PBEsol run on AgBPb [P63/mmc] finished: density = 9.573 g/cm³, mean distance to the nearest neighbour = 2.560 Å, lattice constant a = 3.979 Å, lattice constant c = 8.245 Å, mean distance from the Pb site to its 3 nearest neighbours = 2.297 Å
PBEsol run on rocksalt vanadium monocarbide [No. 225], +0.8% biaxial strain in the (001) plane finished: volume = 8.9 Å³ per atom [experiment: unstrained VC (Fm-3m): volume = 9.14 Å³/atom (diffraction)]
LDA run on O6 Ru1 Sr2 Zr1 [No. 123] (remark: doubtful) finished: net magnetic moment = 0.13 μB per atom
vdW-DF2 run on Ni2 O5 Sr3 [No. 71], +2.4% biaxial strain in the (100) plane (remark: doubtful) finished: volume = 15.4 Å³ per atom
PBEsol run on monoclinic InGaO3 [No. 12], +4.5% biaxial strain in the (010) plane finished: lattice constant a = 13.59 Å, lattice constant b = 3.149 Å, lattice constant c = 6.291 Å, density = 5.862 g/cm³, mean distance to the nearest neighbour = 1.935 Å, shortest distance from Ga to its first shell of neighbours = 1.870 Å
PBE run on Mn1 Si3 Sr2 [No. 58] finished: lattice constant a = 11.11 Å, lattice constant b = 11.23 Å, lattice constant c = 4.408 Å
r2SCAN run on TiWO5 [Pmn21], at 10 GPa finished: volume = 12.4 Å³ per atom
PET-MAD-S 1.6+D3(BJ) (machine-learned potential) run on zincblende indium(III) arsenide, +1% uniaxial strain along [111] finished: lowest optical phonon at the zone centre (negative if imaginary) = 208.5 cm⁻¹
PBEsol run on Ce1 Ti1 [No. 166], on the lattice of CeHf finished: density of states within about 0.2 eV of the Fermi level = 2.920 states/eV per atom, mean Fermi velocity = 2.006 10⁵ m/s
PET-OMat-S (machine-learned potential) run on GeBiInTe4 [I-4m2] finished: volume = 33.2 Å³ per atom
PBE run on Co2 Ni3 Si10 [No. 12], +2% biaxial strain in the (001) plane, other dimensions held (remark: doubtful) finished: energy relative to the unstrained cell = 10.53 meV/atom
PBE run on ordered HgSe0.5S0.5 [No. 115], -3.6% biaxial strain in the (100) plane finished: lowest optical phonon at the zone centre (negative if imaginary) = 16.13 cm⁻¹
PBEsol run on La4CuAlO8 [C2/m], +1.2% biaxial strain in the (010) plane finished: longest distance from Al to its first shell of neighbours = 1.833 Å, strain normal to the (010) plane = -1.016 %
r2SCAN run on ZrSiO4 [P21/c] finished: density = 5.043 g/cm³, mean distance to the nearest neighbour = 1.822 Å, lattice constant a = 5.302 Å, lattice constant b = 4.581 Å, lattice constant c = 5.281 Å, β of the conventional cell = 109.7 ° [experiment: ZrSiO4 (phase not stated): density = 4.7 g/cm³]
HSE06 run on Hf2 N2 O1 [No. 9] finished: calculated band gap = 3.55 eV
PBEsol run on Cs2GeCl6 (caesium hexachlorogermanate) [No. 225], -2.25% biaxial strain in the (001) plane, other dimensions held finished: lowest optical phonon at the zone centre (negative if imaginary) = 54.30 cm⁻¹, mean electronic relative permittivity = 3.124, long-wavelength refractive index (mean over directions) = 1.768 [experiment: unstrained Cs2GeCl6 (I1_1, Fm-3m): refractive index = 1.68 (at 589 nm)]
PET-OMat-S+D3(BJ) (machine-learned potential) run on perovskite lutetium chromite (remark: not the ground state; without LO-TO splitting) finished: highest zone-center phonon frequency = 672 cm⁻¹
PBE run on stumpflite (PtSb) finished: density of states within about 0.2 eV of the Fermi level = 0.486 states/eV per atom, mean Fermi velocity = 7.438 10⁵ m/s
GW (G0W0 from PBE) run on ordered Hf0.5Zr0.5O2 [No. 7] finished: calculated band gap = 5.45 eV
PET-OMat-S (machine-learned potential) run on C1 Ge3 Pb2 Si2 [No. 38] (remark: without LO-TO splitting) finished: highest zone-center phonon frequency = 884 cm⁻¹
HSE06@PBE run on GaAlN2 [P3m1], -1.5% biaxial strain in the (0001) plane finished: calculated smallest direct gap = 3.794 eV
CHGNet 0.3.0 (machine-learned potential) run on MgCr2O4 (magnesium chromite) [No. 227], on the lattice of MgTi2O4 finished: bulk modulus = 130 GPa [experiment: MgCr2O4 (Fd-3m): bulk modulus = 189.6 GPa (with its pressure derivative fixed at 4, by X-ray diffraction, on a single crystal)]
MACE-MPA-0 (machine-learned potential) run on Fe1 Ge1 Ir3 Ni3 [No. 99] (remark: not the ground state; without LO-TO splitting) finished: highest zone-center phonon frequency = 222 cm⁻¹
mBJ run on ordered Sc0.5In0.5N [No. 166] finished: hole mass (harmonic mean over directions) = 0.488 m_e